Simulation summary

HgS2Zn (P3m1), (11-20) face, film 7.9 angstroms in thickness by HSE06@PBE → E_vac − E_CBM 4.07 eV
2H-stannic sulfide, atomically thin sheet, 2-layer by PBE+D3(BJ) → ionization energy 6.73 eV; vs observed: SnS2 (P-3m1): ionisation energy = 6.44 eV (single crystal, 300 K, slight surface contamination, possible band bending, XPS)
monoclinic digallium trisulfide by GGA-PBE → a-axis length 11.45 Å, unit-cell parameter b 6.565 Å, unit cell dimension c 7.149 Å, ρ 3.400 g/cm^3, average nearest-neighbour interatomic distance 2.287 Å, β (conventional cell) 121.1 degrees; vs observed: a = 11.117 Å (monoclinic ordered metal-deficient zinc blende, Cc setting, powder XRD, on the paper's own axes), density = 3.7 g/cm³ (monoclinic, 298 K)
Na2Sb2Se3Te (Pm) by GGA-PBEsol → ρ 5.090 g/cm^3, average nearest-neighbour interatomic distance 2.903 Å, a-axis length 7.193 Å, unit-cell parameter b 4.160 Å, unit cell dimension c 7.525 Å, β (conventional cell) 108.6 degrees
NbS8Ta3 (C2/m) by PBE+D3(BJ) → a-axis length 23.86 Å, unit-cell parameter b 3.329 Å, unit cell dimension c 5.762 Å
Cd2ZnS2Se (Imm2), (010) surface, 18.2 Å film by HSE06@PBE → E_vac − E_CBM 4.11 eV
Ag5Zn8 (I-43m), Al substituting for Zn (12-fold site), 1 in 16 by DFT-LDA (remark: doubtful: the k-mesh, or the interpolation on it, may be too coarse) → DOS near EF (about ±0.4 eV) 0.166 states/eV per atom
O4TiV (Cmmm), (100) face, film 6.5 angstroms in thickness by DFT-LDA (remark: doubtful) → vacuum work function 5.99 eV
NbSe5Ta (P2/m) by PET-MAD-S 1.6 (machine-learned potential) → formation energy per atom -0.52 eV per atom
Ge5Pb2Si5 (P3m1), neutral Ge vacancy (site 3 of 5), 36-atom supercell, referenced to the pure elements by GGA-PBEsol → energy of formation 3.05 eV
Bi2OSe2, sheet by PW91 → ionization energy 5.40 eV
GaInSSe (R3m), atomically thin sheet, 3-layer by PBE+D3(BJ) → average nearest-neighbour interatomic distance 2.513 Å, thickness between the outermost atoms 21.06 Å, avg. interlayer spacing 8.010 Å
copper(I) chromite (CuCrO2) (C2/m), neutral Cu vacancy, 32-atom supercell by GGA-PBEsol → mean radial displacement of the defect's first coordination shell (positive outward) 0.057 Å, displacement d_max of the most displaced host atom 0.096 Å
rutile vanadium(IV) oxide (P42/mnm), (100) face, film 9.1 angstroms in thickness by GGA-PBEsol → vacuum work function 5.70 eV; vs observed: VO2 (P21/c): work function = 4.81 eV
CoMnNiPt, (110)-oriented film, film thickness ~8 Å, plane indexed on the ordered lattice, Cu replacing the outermost Mn atoms by GGA-PBEsol → DOS near EF (about ±0.2 eV) 1.121 states/eV per atom, spin polarization around the Fermi energy -50.94 %, largest on-site spin moment 3.131 Bohr magnetons
Co2Ta (R-3m), neutral Ta vacancy, +1% biaxial (111) strain, 24-atom supercell, Co-rich conditions by GGA-PBE (remark: doubtful: it includes the strain energy of another functional's geometry) → energy of formation 2.12 eV
MoSe2Te6W3, atomically thin sheet by GGA-PBEsol → mixing energy relative to isostructural W2SeTe3 and Mo2SeTe3 sheets 1.310 meV per atom
SnPb5C2Ge4 (C2) by GGA-PBEsol → ρ 7.736 g/cm^3, average nearest-neighbour interatomic distance 2.507 Å, a-axis length 5.889 Å, unit-cell parameter b 18.18 Å, unit cell dimension c 5.893 Å, β (conventional cell) 90.85 degrees
CGeSi2 (P3m1), Bi-for-Ge substitution, 1 of 9 replaced by PET-MAD-S 1.6 (machine-learned potential) → substitution energy E_sub 2.87 eV
HfO16Ti6Zr (Pmmm) by LDA+U → mh* (harmonic average over directions) 1.938 m_e
HfSSe (P3m1), neutral Se vacancy, (0001) biaxial strain ε = +1.5%, 27-atom cell, relative to the pure elements by PBE+D3(BJ) → energy of formation 3.47 eV
Cs2H4LiNaO4 (Cm) by GGA-PBEsol → cell volume per atom 16.6 Å³/atom
chalcopyrite zinc silicon diarsenide (I-42d), (110) face, film 7.9 angstroms in thickness by GGA-PBEsol → calculated band gap 0.54 eV; vs observed: bulk ZnSiAs2 (chalcopyrite, I-42d): band gap = 1.7 eV (298 K)
cubic boron monoarsenide, (110) face, film 10.1 angstroms in thickness by GGA-PBE → E_vac − E_CBM 4.53 eV